First-principles data

Na3Ag2F5 [Immm] by r2SCAN+D3(BJ) → computed bandgap energy 1.5 eV
Na2CdPb [#216], Sn substitutional on Cd (Sn(Cd)), 1 in 8 by PBEsol → substitution energy 0.3 eV
CsRbH2 [#166], (11-20) surface, 8.8 Å film by PBE → γ_surf 0.2 J/m²
La2HgCuSb4 [#115] by PET-MAD-S 1.6 (machine-learned potential) → mean atomic volume 27 Å^3/atom
rock-salt TaC [Fm-3m] by PBE → mean atomic volume 11 Å^3/atom; vs lab value: volume = 11.04 Å³/atom (diffraction)
HfZrO4 [#7] by PBE0@PBE → computed minimum direct energy gap 6.982 eV
3R-MoSSe [R3m], sheet, 3 layers by r2SCAN+rVV10 (remark: doubtful) → E_vac − E_CBM 5.8 eV
MoTa3O8 [Cm] by r2SCAN → mean atomic volume 13 Å^3/atom
Al2SbBi [P-4m2], neutral Al vacancy, 32-atom cell, from the pure elements by PBE+D3(BJ) (remark: doubtful: it includes the strain energy of another functional's geometry) → defect formation enthalpy ΔHf 0.9 eV
B20 RhGe, (001) surface, 9.7 Å film by r2SCAN → electronic density of states near the Fermi level (within about 0.2 eV) 0.505 states/eV per atom
Ag4SeTe [#7], (010) surface, 8.7 Å film by r2SCAN → mean nearest-neighbour distance 2.642 Å, z_max − z_min of the slab's atomic positions 8.581 Å, shortest interatomic contact 2.501 Å
CdZnO2 [#156], N substitutional on O (N(O)) (site 2 of 8), 12.5% N by SCAN (remark: doubtful: the moment doesn't fit the electron count, so bands are partly filled on this k-mesh) → total magnetization of the cell 0.763 μB, largest on-site spin moment 0.428 μB
GaAlSb2 [#26] by HSE06@PBE → computed bandgap energy 1.0 eV
ScAlO3 perovskite, (001) surface, 9.9 Å film by PBE → E_vac − E_CBM 2.8 eV
LiCoO2 [#186], (11-20) surface, 7.1 Å film by revTPSS → ionization potential (IP) 4.4 eV
Sc3InN4 [I4/mmm], (100) surface, 11.3 Å film by LDA → E_vac − E_CBM 3.2 eV
VGe2 [P6222], (0001) surface, 6.6 Å film by LDA → electronic density of states near the Fermi level (within about 0.2 eV) 1.114 states/eV per atom, degree of spin polarisation around EF 2.84 %, largest on-site spin moment 0.880 μB
ilmenite-type KSbO3, (11-20) surface, 8.2 Å film by MACE-MPA-0 (machine-learned potential) → γ_surf 0.6 J/m²
diamond-cubic Ge, (311) surface, 5.2 Å film, hydrogen-capped by PBE → E_surf with the bulk solid and H2 molecules as reference states 0.507 J/m²
trigonal Te [#152], (0001) surface, 4.0 Å film by r2SCAN+D4 → computed bandgap energy 0.0 eV; vs lab value: bulk Te (P3121): band gap = 0.33 eV (0 K)
Ge5Si3 [P3m1], Sb substituting for Si (site 3 of 3), 8.33% Sb by PBEsol → computed E_LUMO − E_HOMO 0.000 eV
InAlO3 [#160], (11-20) surface, 4.9 Å film by HSE06@PBE → ionization potential (IP) 7.4 eV
HfSSe, neutral missing S atom (v(S)) in a sheet, 36-atom cell by LDA → computed largest spacing between adjacent energy levels near the Fermi level 0.787 eV, computed E_LUMO − E_HOMO 0.000 eV
In3AsSb2 [#156], (11-20) surface, 9.0 Å film by LDA → E_vac − E_CBM 4.0 eV